Calculated properties

| formula | symmetry | case | theory | result | lab value |
|---|---|---|---|---|---|
| YCuTe2 | P3m1 | - | r2SCAN | calculated electronic band gap 0.83 eV | YCuTe2 (low-temperature trigonal, P-3m1): band gap = 0.6 eV (ceramic) |
| monoclinic C18H5 | P2/m | carriers: holes | HSE06 with spin-orbit coupling where it matters, averaged at 300 K | average effective mass of holes with the HSE06 hybrid functional 0.32 mₑ | - |
| monoclinic SbSn2Te8Y3 | C2/m | - | evGW0 from r2SCAN | Eg^dir (evGW₀) 2.10 eV | - |
| monoclinic PbSe4Sn3 | Pm | temperature: 900, bands: hse06, carriers: electrons, doping: 19 | AMSET without the carriers' screening of phonons (r2SCAN's bands fitted to HSE06's, with spin-orbit coupling) | ratio of POP to total scattering rate for electrons in the pristine crystal at T = 900 K 92 %; electron POP scattering rate at 900 K (undoped crystal) 144.7 per ps; electrical conductivity σ calculated with AMSET for 10¹⁹ cm⁻³ electron doping at 900 K 54 S/cm; S (AMSET, ne = 10¹⁹ cm⁻³, T = 900 K) -364 μV/K | - |
| cubic Co2SbV | Fm-3m | - | r2SCAN | enthalpy of formation -0.04 eV per atom | - |
| tetragonal AuIn5Te8 | P-42m | temperature: 300 | Boltzmann equation in r2SCAN+rVV10 | mean κ_lat at T = 300 K obtained by solving the phonon Boltzmann equation with r2SCAN force constants 0.73 W/m-K; worst-direction phonon thermal conductivity kph at 300 K (Boltzmann transport, r2SCAN) 0.41 W/m-K; lattice thermal conductivity anisotropy ratio κ_max/κ_min at 300 K (BTE, r2SCAN) 2.20; average phonon broadening relative to mode frequency at 300 K from the BTE with the r2SCAN functional 3.60 %; coherence fraction κC/(κP + κC) at 300 K from r2SCAN BTE calculations 13.57 % | - |
| tetragonal AgHfLi2Pd2 | P4/mmm | - | r2SCAN | calculated electronic band gap 0.00 eV | - |
| Cu2CdSiS4 | P-42m | temperature: 600, bands: hse06, doping: 21 | r2SCAN's bands fitted to HSE06's (with spin-orbit coupling) | signed HSE06+SOC energy gap of the underlying bands (negative = overlap) 2.01 eV | - |